Computed values

Crystal & Symmetry & System & Method & Remark & Result & measured \\
\hline
ScAlO3 perovskite & Pnma & +3% uniaxial strain along [001] & PBEsol & - & calculated band gap 4.5 eV & - \\
lutetium tantalate (LuTaO$_4$) & P$\bar{4}$m2, no. 115 & - & LDA & - & formation energy -3.4 eV per atom & - \\
NiCo$_7$ & Pmm2, no. 25 & -0.75% (001) biaxial strain & PET-OMat-S (machine-learned potential) & - & mean atomic volume 11 Å^3/atom & - \\
Ni$_2$CuO$_3$ & C2/m, no. 12 & - & SevenNet-l3i5 (machine-learned potential) & without LO-TO splitting & highest Γ-point phonon frequency 476 cm⁻¹ & - \\
TiAl$_2$SrO$_6$ & R32, no. 155 & - & vdW-DF & - & hole effective mass (harmonic mean over directions) 1.409 m0 & - \\
vacancy-ordered double perovskite potassium hexabromostannate & Fm$\bar{3}$m, no. 225 & - & PET-OMAD-S (machine-learned potential) & - & mean atomic volume 32 Å^3/atom & - \\
Ti$_3$SiGe$_4$ & P$\bar{4}$3m, no. 215 & - & PET-OMat-S (machine-learned potential) & doubtful: the cell is unstable against strain in DFT & elastic stiffness constant C$_{11}$ 57.79 GPa; elastic stiffness constant C$_{12}$ 62.90 GPa; elastic stiffness constant C$_{44}$ -29.41 GPa & - \\
PtCoFe$_6$ & P4/mmm, no. 123 & (001) biaxial strain, ε$_∥$ = +3%, ε$_⊥$ = 0 & PBEsol & - & total magnetic moment per atom 2.3 μB per atom & - \\
A15 trivanadium silicide & - & under an applied pressure of 4 GPa & LDA & - & density of states within about 0.2 eV of the Fermi energy 1.503 states/eV per atom & - \\
NbHfSr$_2$O$_6$ & P4/mmm, no. 123 & - & MACE-MPA-0 (machine-learned potential) & - & elastic stiffness constant C$_{44}$ 63.42 GPa; ν$_{VRH}$ 0.280; longitudinal wave speed c$_L$ in a polycrystal 6.465 km/s; isotropic aggregate V$_S$ 3.572 km/s; Debye temperature from elastic constants 492.5 K & - \\
stannite copper cadmium tin selenide & - & - & PET-OMat-S (machine-learned potential) & - & formation energy -0.4 eV per atom & - \\
copper iodide-V & - & +1% uniaxial strain parallel to [110] & r2SCAN+rVV10 & without LO-TO splitting & highest Γ-point phonon frequency 149 cm⁻¹ & unstrained CuI (F-43m): highest zone-centre phonon = 133 cm⁻¹ (single crystal, 80 K, Raman) \\
AlNiLa$_2$O$_6$ & R$\bar{3}$, no. 148 & - & PET-OMat-S (machine-learned potential) & without LO-TO splitting & highest Γ-point phonon frequency 622 cm⁻¹ & - \\
ordered Sc$_{0.8}$Al$_{0.2}$N & I4/mmm, no. 139 & - & SevenNet-l3i5+D3(BJ) (machine-learned potential) & - & lowest zone-center optical phonon frequency (negative if imaginary) -141.5 cm⁻¹ & - \\
ordered CdS$_{0.875}$Se$_{0.125}$ & P3m1, no. 156 & - & MACE-MPA-0 (machine-learned potential) & - & mean atomic volume 27 Å^3/atom & - \\
ordered Mg$_{0.5}$Cd$_{0.5}$Se & P3m1, no. 156 & fixed MgCdS$_2$ cell & LDA & - & mean distance to the closest neighbouring atom 2.446 Å; average distance from the Se site to its 4 nearest neighbors 2.465 Å & - \\
Pt4Pd2Ge3 & Amm2 & on the lattice of Pt4Ni2Ge3 & PBE & - & mean distance to the closest neighbouring atom 2.473 Å; average distance from the Pd site to its 4 nearest neighbors 2.453 Å & - \\
ordered Cd$_{0.5}$Zn$_{0.5}$S & P$\bar{4}$m2, no. 115 & - & PBEsol & - & Hill shear modulus 24.44 GPa; Hill-averaged Young's modulus 65.68 GPa; elastic stiffness constant C$_{11}$ 109.1 GPa; elastic stiffness constant C$_{12}$ 38.27 GPa; elastic stiffness constant C$_{13}$ 60.88 GPa & - \\
Al$_5$V & R$\bar{3}$c, no. 167 & - & PW91 & doubtful: the average over energy may be far from the value at the Fermi level itself, and can even change the other way & density of states within about 0.4 eV of the Fermi energy 0.388 states/eV per atom & - \\
MnWB$_8$ & P2/m, no. 10 & - & PBE & - & average distance from the W site to its 12 nearest neighbors 2.267 Å & - \\
Hf2ZrWSi4 & Pmmm & at 12 GPa & PBE+SOC & - & density of states within about 0.2 eV of the Fermi energy 0.541 states/eV per atom & - \\
Zn$_3$CoMnBe$_3$ & P$\bar{4}$m2, no. 115 & +4.5% shear deformation between [110] and [001] & PBE & - & density of states within about 0.2 eV of the Fermi energy 0.502 states/eV per atom; spin polarization around the Fermi energy 8.87 %; max. atomic spin moment m$_s$ 2.011 μ_B & - \\
WTaSe$_4$ & - & nanosheet, ΔL/L$_0$ = +2% along the in-plane direction orthogonal to a shortest lattice vector, other dimensions clamped & PBE & - & mean distance to the closest neighbouring atom 2.576 Å; geometric thickness (center to center of the outermost atoms) 3.354 Å; d$_{min}$(Ta–first shell) 2.592 Å; maximum distance from Ta to its first-shell neighbors 2.627 Å & - \\
In2Ga2PSb3 & Amm2 & - & PBEsol & - & lattice parameter a 4.356 Å; unit cell dimension b 8.667 Å; unit cell dimension c 12.36 Å; ρ 5.447 g/cc; mean distance to the closest neighbouring atom 2.583 Å; d$_{min}$(In–first shell) 2.635 Å & - \\
TaNbV2N4 & Pm & +0.75% uniaxial strain along [100] & PBE & - & lattice parameter a 7.493 Å; unit cell dimension b 2.867 Å; unit cell dimension c 7.425 Å; ρ 9.044 g/cc; mean distance to the closest neighbouring atom 2.116 Å; d$_{min}$(V–first shell) 2.062 Å & - \\
ordered Zr$_{0.25}$Ti$_{0.75}$Si & Pmmm, no. 47 & - & LDA & - & ρ 4.919 g/cc; mean distance to the closest neighbouring atom 2.606 Å; lattice parameter a 3.641 Å; unit cell dimension b 4.241 Å; unit cell dimension c 7.588 Å; average distance from the Zr site to its 12 nearest neighbors 2.787 Å & - \\
magnesium phosphide (Mg$_3$P$_2$) & Pn$\bar{3}$m, no. 224 & - & PBE & without LO-TO splitting & highest Γ-point phonon frequency 377 cm⁻¹ & - \\
rhombohedral bismuth & - & -1.5% uniaxial strain parallel to [1$\bar{1}$00] & r2SCAN & doubtful & density of states within about 0.2 eV of the Fermi energy 0.049 states/eV per atom & - \\
Ta$_2$CS & Amm2, no. 38 & - & PBEsol & - & mean atomic volume 14 Å^3/atom & - \\
GeBi$_2$Te$_4$ & R3m, no. 160 & (0001) biaxial strain, ε$_∥$ = +3%, ε$_⊥$ = 0 & rVV10 & - & ⟨σ$_∥$⟩ (tension positive) 2.282 GPa & - \\
GeNbCSn & P3m1, no. 156 & - & MACE-MPA-0 (machine-learned potential) & - & mean atomic volume 19 Å^3/atom & - \\
silicon carbide (SiC) & P$\bar{6}$m2, no. 187 & +3.6% (0001) biaxial strain & r2SCAN+rVV10 & - & mean atomic volume 15 Å^3/atom & unstrained SiC (R3m): volume = 10.33 Å³/atom (diffraction) \\